1. Au2SnSb2 (space group C2/m): HSE06 atomic volume 24 Å^3/atom
2. Co3Si (space group P63/mmc): GFN1-xTB (tight binding) atomic volume 11 Å^3/atom
3. tin triphosphide (space group Pmm2): MACE-MPA-0 (machine-learned potential) (remark: doubtful: it relaxed to a cell whose proportions differ from the given one's by over 8%) atomic volume 20 Å^3/atom [experiment: SnP3 (R-3m): volume 20.65 Å³/atom (diffraction)]
4. TiIrP (space group F-43m), at 2 GPa: r2SCAN atomic volume 16 Å^3/atom
5. anatase (titanium dioxide): PBEsol atomic volume 11 Å^3/atom [experiment: volume 11.35 Å³/atom (298 K, diffraction)]
6. WRu4Al3 (space group I4/mmm): r2SCAN+rVV10 atomic volume 14 Å^3/atom
7. spinel Sc2MgSe4: PET-MAD-S 1.6 (machine-learned potential) atomic volume 25 Å^3/atom
8. HfZr2Ru3Fe3Si3 (space group Imm2): HISS atomic volume 14 Å^3/atom
9. In2SnI4 (space group C2/m), at 0.5 GPa: r2SCAN atomic volume 39 Å^3/atom
10. AgH4MoNSe4 (space group I-4): HSE06+D3 atomic volume 18 Å^3/atom
11. Zn2Si (space group R-3m): HSE06 atomic volume 17 Å^3/atom
12. Ba3Cu2O5 (space group Immm): CHGNet 0.3.0 (machine-learned potential) atomic volume 17 Å^3/atom
13. CuAuSn (space group I4/mmm): AM05 atomic volume 18 Å^3/atom
14. HgCd3SSe3 (space group Cm): HSE06 atomic volume 28 Å^3/atom
15. SrMgAuAg (space group R3m): MS-PBEl atomic volume 26 Å^3/atom
16. Y2Sc3AgSe8 (space group R3m): HSE06 atomic volume 27 Å^3/atom
17. Ti3HfCu2 (space group P4/mmm): PBEsol atomic volume 16 Å^3/atom
18. WAlO4 (space group C2/m), -1% biaxial strain in the (001) plane: r2SCAN atomic volume 10 Å^3/atom [experiment: unstrained WAlO4 (C2/m): volume 9.78 Å³/atom (diffraction)]
19. CaAuZn2Ge (space group I4mm): vdW-DF-C09 atomic volume 19 Å^3/atom
20. wurtzite BP (space group P63mc), +1.5% biaxial strain in the (11-20) plane: HSE06 atomic volume 12 Å^3/atom [experiment: unstrained BP (F-43m): volume 11.77 Å³/atom (diffraction)]
21. Be2CdZn3Se6 (space group P3m1): PBEsol atomic volume 21 Å^3/atom
22. Sc4Ag4AlGa3 (space group Imm2): MACE-MPA-0 (machine-learned potential) atomic volume 19 Å^3/atom
23. Ir2CuAl (space group P4/mmm): MS-PBEl atomic volume 13 Å^3/atom
24. In4AsPSb2 (space group Cm): r2SCAN0 atomic volume 30 Å^3/atom
25. Mg3ZnSe4 (space group Amm2): optPBE-vdW atomic volume 27 Å^3/atom
26. BaSbO3 (space group R-3), -1.5% biaxial strain in the (11-20) plane: PBEsol atomic volume 15 Å^3/atom
27. LaAlSeS (space group Pm), -0.8% biaxial strain in the (001) plane: LDA atomic volume 22 Å^3/atom
28. Ti3Sn2S5Se5 (space group P3m1): r2SCAN+D3(BJ) atomic volume 22 Å^3/atom
29. Y6WO12 (space group R-3), -1.5% biaxial strain in the (11-20) plane: r2SCAN atomic volume 13 Å^3/atom [experiment: unstrained Y6WO12 (R-3): volume 13.45 Å³/atom (diffraction)]
30. Ti3Ir2NiZnAl2 (space group Amm2): HSE12s atomic volume 14 Å^3/atom
31. Ba2CuO2Cl (space group R-3m): HSE06 atomic volume 25 Å^3/atom [experiment: volume 24.99 Å³/atom (diffraction)]
32. HfGe3Zr4N2 (space group Fmmm): r2SCAN atomic volume 18 Å^3/atom